Simulation summary

KRhBr6 in R-3
functional: PBEsol+DMFT
largest lasting moment of a d shell in the paramagnet: 0.130 μB
largest instantaneous moment of a d shell: 1.244 μB
mass enhancement of the quasiparticles: 1.034

trigonal MnTiTe4 in P-3m1, (0001) in-plane biaxial strain of +1.5%
functional: DFT-HSE06
net moment: 0.54 μB/atom

monoclinic BiYO2Te in P21/m
functional: MACE-MPA-0 (machine-learned potential)
lowest optical phonon at the zone centre (negative if imaginary): 58.22 cm⁻¹

tetragonal GaRu2Sc3 in P4/mmm, (001) in-plane biaxial strain of -2%
functional: DFT-HSE06
density of states within about 0.2 eV of the Fermi level: 0.379 states/eV per atom
energy relative to the unstrained cell: 10.79 meV/atom
mean in-plane stress, positive in tension: -5.325 GPa

Mg3S2Te in P63mc
functional: SevenNet-l3i5 (machine-learned potential)
volume: 26.5 Å³/atom

CaCdCu4O6 in Pmm2, on the lattice of SrCaCu4O6
functional: WC
density of states within about 0.4 eV of the Fermi level: 0.320 states/eV per atom

orthorhombic MoNb in Cmmm
functional: TPSS
remark: doubtful: it includes the strain energy of another functional's geometry
energy of formation: -0.09 eV/atom

delta′-Ti2N in I41/amd
functional: DFT-PBEsol
reflectance at 589 nm: 54.82 %
refractive index at 589 nm: 3.188
extinction coefficient at 589 nm: 3.269
refractive index at 193 nm: 1.732
extinction coefficient at 193 nm: 1.917

cubic Cs3SF in Pm-3m
functional: DFT-PBEsol
volume: 34.7 Å³/atom

rhombohedral FeSc3S6 in R-3, nonmagnetic calculation
functional: DFT-r2SCAN
theoretical band gap: 0.00 eV

PtV in P4/mmm
functional: LAK
volume: 14.4 Å³/atom
lab value: volume 14.08 Å³/atom (diffraction)

PdO2F5 in P1, +1.2% uniaxial strain along [001]
functional: r2SCAN+D3(BJ)
lattice constant a: 3.974 Å
lattice constant b: 4.754 Å
lattice constant c: 6.255 Å
density: 3.948 g/cm³
mean distance to the nearest neighbour: 1.730 Å
shortest distance from F to its first shell of neighbours: 1.899 Å